At the LDA level, Rb2TlI3 (No. 71) (+0.75% isotropic strain within the (001) plane) shows a mean atomic volume of 42.9 Å3/atom. According to r2SCAN+D3(BJ), H2HgF4 (No. 12) (at p = 6 GPa) has a mean atomic volume of 9.8 Å3/atom. According to SG4, Ba2Y2Zn3Ag5 (No. 1) (remark: doubtful: it relaxed to a cell whose proportions differ from the given one's by over 8%) has a mean atomic volume of 23.1 Å3/atom. At the PET-OMat-S (machine-learned potential) level, ordered CaPdRuSi1.5Ge0.5 (No. 5) shows a mean atomic volume of 17.5 Å3/atom. At the r2SCAN+D3(BJ) level, Ca3Al (P-6m2) shows a mean atomic volume of 35.3 Å3/atom. At the rVV10 level, HfPd2Cu (No. 139) shows a mean atomic volume of 16.0 Å3/atom. According to HSE06, CdSc2In (No. 12) has a mean atomic volume of 22.2 Å3/atom. At the PBEsol level, InGa2Al (P4/mmm) shows a mean atomic volume of 19.3 Å3/atom. At the MACE-MPA-0 (machine-learned potential) level, clinopyroxene MgGeO3 (C2/c) shows a mean atomic volume of 11.3 Å3/atom. Experimentally, it has a volume of 10.88 Å³/atom (293 K, diffraction). According to PBEsol, CuRuCo4Ni4 (No. 10) has a mean atomic volume of 10.9 Å3/atom. According to LDA, Li2O (Fm-3m) has a mean atomic volume of 7.7 Å3/atom. Experimentally, Li2O (Fm-3m) has a volume of 8.26 Å³/atom (diffraction). According to HSE06, ordered Ta0.5Nb0.5W0.5Mo0.5 (No. 139) has a mean atomic volume of 16.6 Å3/atom. At the r2SCAN+D4+SOC level, CsAuTe2Se (No. 15) shows a mean atomic volume of 36.5 Å3/atom. At the LDA level, Sc2InN3 (No. 164) (under uniaxial strain of +0.5% in the [0001] direction) shows a mean atomic volume of 11.3 Å3/atom. According to r2SCAN, Sn2SSe (I41/amd) has a mean atomic volume of 25.9 Å3/atom. According to HSE12, HfRh2Ga (No. 139) has a mean atomic volume of 15.2 Å3/atom. According to PET-MAD-S 1.6 (machine-learned potential), InGaO3 (R3c) has a mean atomic volume of 11.0 Å3/atom. In the lab, InGaO3 (P63/mmc) shows a volume of 11.42 Å³/atom (diffraction). At the r2SCAN level, GeTa3C3Sn (No. 38) shows a mean atomic volume of 16.8 Å3/atom. At the LDA level, Zr2AgIn (No. 25) shows a mean atomic volume of 19.7 Å3/atom. According to PBEsol, BaRu2GeAs (No. 107) has a mean atomic volume of 20.2 Å3/atom. At the HSE06 level, CaMgS2 (No. 123) shows a mean atomic volume of 20.5 Å3/atom. At the PET-OMat-S (machine-learned potential) level, NbTa7 (P4/mmm) shows a mean atomic volume of 18.3 Å3/atom. According to OFR2, Ir7Ru (P-6m2) has a mean atomic volume of 14.1 Å3/atom. At the r2SCAN level, Ge3N4 (No. 159) (under uniaxial strain of -2.4% in the [11-20] direction) shows a mean atomic volume of 12.3 Å3/atom.